Computed values

Calculations on Ni3Al4 in C2/m, No. 12 (+0.5% [001] uniaxial strain) with PET-OMAD-S (machine-learned potential) yield a volume of 14.1 Å3/atom. Calculations on NbSi5C3Ge3 in P3m1 with GFN1-xTB (tight binding) yield a volume of 16.5 Å3/atom. Calculations on Tl3Mg in P6_3/mmc, No. 194 (-3% [11-20] uniaxial strain) with DFT (LDA) yield a volume of 25.1 Å3/atom. Calculations on TiMo2NbO8 in Immm, No. 71 with optB88-vdW yield a volume of 11.3 Å3/atom. With PET-MAD-S 1.6 (machine-learned potential), we obtain for MgSiPAs in R3m (+3% biaxial strain in the (0001) plane) a volume of 23.6 Å3/atom. With SevenNet-l3i5 (machine-learned potential), we obtain for CaZn3O4 in R3m, No. 160 (-3.6% [11-20] uniaxial strain) a volume of 13.4 Å3/atom. With DFT-PBE, we obtain for HgZnTe2 in P-4m2 (+3% biaxial strain in the (110) plane) a volume of 33.7 Å3/atom. With optB88-vdW, we obtain for Ti3MoSi8 in P2/m, No. 10 a volume of 14.5 Å3/atom. With WC, we obtain for perovskite CaTiO3 in Pnma, No. 62 (-1% [001] uniaxial strain) a volume of 11.0 Å3/atom. Experimentally, unstrained CaTiO3 (Pnma) has a volume of 11.17 Å³/atom (diffraction). With r2SCAN+D3(BJ), we obtain for Ag2Bi2SO3 in Imm2 a volume of 18.2 Å3/atom. Calculations on ordered Ge0.25Si0.75O2 in Immm, No. 71 (+2.25% biaxial strain parallel to (001)) with DFT-PBEsol yield a volume of 8.6 Å3/atom. Calculations on MgPb3O4 in I4mm, No. 107 with rev-vdW-DF2 yield a volume of 19.5 Å3/atom. Calculations on NiAs-type MoN in P6_3/mmc, No. 194 with CHGNet 0.3.0 (machine-learned potential) yield a volume of 10.2 Å3/atom. As measured, MoN (P63mc) has a volume of 10.01 Å³/atom (diffraction). With GFN1-xTB (tight binding), we obtain for Ti2HfO5 in Cm, No. 8 a volume of 10.7 Å3/atom. Calculations on marcasite-type RuP2 in Pnnm, No. 58 with DFT-PBEsol yield a volume of 14.3 Å3/atom. Experimentally, RuP2 (Pnnm) has a volume of 14.42 Å³/atom (diffraction). Calculations on PbSi3CGe3 in R3m, No. 160 (under 1.5 GPa) with MACE-MPA-0 (machine-learned potential) (remark: doubtful: it relaxed to a cell whose proportions differ from the given one's by over 8%) yield a volume of 19.8 Å3/atom. Calculations on ordered Si0.5Ge0.5 in P-3m1, No. 164 (-1.5% [0001] uniaxial strain) with DFT (LDA) yield a volume of 20.4 Å3/atom. Calculations on Sb4S3Se3 in Pmc21 with MACE-MPA-0+D3(BJ) (machine-learned potential) yield a volume of 25.5 Å3/atom. With DFT-PBEsol, we obtain for RuAg in Cmmm, No. 65 a volume of 15.1 Å3/atom. With DFT (r2SCAN), we obtain for Zr5CN4 in C2/m, No. 12 (+2% biaxial strain parallel to (100)) a volume of 12.6 Å3/atom. Calculations on IrAgGa6 in P-6m2, No. 187 (under 6 GPa) with DFT-PBEsol yield a volume of 16.2 Å3/atom. With PET-OMAD-S (machine-learned potential), we obtain for SrZn2PAs in P4mm, No. 99 a volume of 23.4 Å3/atom. Calculations on tetragonal Mo5Si3 (+1% biaxial strain parallel to (001)) with AM05 yield a volume of 14.2 Å3/atom. In the lab, unstrained Mo5Si3 (I4/mcm) shows a volume of 14.17 Å³/atom (diffraction). Calculations on CdHgBr4 in P-4m2 (+2% biaxial strain in the (001) plane) with PBE+D3 yield a volume of 34.1 Å3/atom.